Ba4 N4 V1 in P-1, triclinic by r2SCAN meta-GGA -> r2SCAN electronic dielectric constant 11.94
Hf2 N3 Ti2 (31-1) in C2/m, monoclinic by PET-MAD, on structures that it relaxed and DFT didn't (remark: on (31−1), next to Ti) -> dissociation barrier of adsorbed H2 (MLIP, on MLIP-relaxed structures) 0.13 eV, ETS for H2 dissociation (relaxed and evaluated with an ML potential) -0.08 eV
Ag1 Eu1 Mg2 (041) in Cmcm, orthorhombic by r2SCAN meta-GGA -> surface energy per unit area 0.8 J/m^2
Au11 Mn3 in C2/m, monoclinic by r2SCAN meta-GGA -> maximum local magnetic moment 4.31 Bohr magnetons, saturation magnetisation μ_0M_s 0.00 T, modulus of the electron spin polarization P(EF) 0.00 %, lowest energy among non-FM spin configurations, referenced to FM -8 meV per magnetic atom
Ca1 In2 O4 in Pnma, orthorhombic by r²SCAN (on a learned potential's structures, which DFT didn't relax again where its forces were small, with any size correction from that potential's own relaxations) -> copper interstitial migration energy along the most favorable pathway 0.353 eV
Ca1 O5 Sr4 in I4/m, tetragonal by G₀W₀@r²SCAN (with r²SCAN's spin-orbit coupling added) -> calculated smallest direct gap from G0W0 with spin-orbit coupling 5.83 eV, calculated minimum direct gap minus fundamental gap from G0W0 with spin-orbit coupling 0.10 eV
BeGeN2 in Pna21 by r²SCAN+rVV10 -> D_calc 4.98 g/cm^3, energy relative to competing phases -172 meV/atom, cohesion energy 5.21 eV/atom
half-Heusler ZrPdSn, temperature: 300 by r²SCAN+rVV10 -> κph ∥ c (300 K, BTE, r2SCAN) 15.91 W/(m·K)
NaGaSi2O6 clinopyroxene by HSE06 hybrid DFT -> calculated Eg 6.5 eV
Al12 Sr1 (211) in I4/mmm, tetragonal by r2SCAN meta-GGA -> surface energy per unit area 0.9 J/m^2
C1 Re2 in P63/mmc, hexagonal by r2SCAN meta-GGA -> bulk modulus K 426 GPa [experimental value: bulk modulus = 375 GPa (single crystal, single-crystal XRD under compression)]
La5RuTe4 in C2/m, elements: metals by r2SCAN meta-GGA -> minimum site-exchange energy of two unlike atoms -0.10 eV
Mg4 O5 Zn1 in Cmc21, orthorhombic by r²SCAN+U, scaled to measurement -> r²SCAN+U emission energy Eem of Mn²⁺ 2.38 eV
V4 Zn5 (110) in I4/mmm, tetragonal by r2SCAN meta-GGA -> surface energy per unit area 1.7 J/m^2
NaMgBO3 in C2/c by r2SCAN meta-GGA -> mean atomic volume 10 A^3/atom [experimental value: volume = 10.02 Å³/atom (295 K, diffraction)]
Mg1 Sn1 Zr6 in P-6m2, hexagonal, rhodium dissolved at low concentration by r2SCAN meta-GGA -> Rh solution energy E_sol -0.20 eV, Rh solution enthalpy at saturation 1.61 eV, V(cell with one Rh solute) − V(pristine cell) -7.5 Å³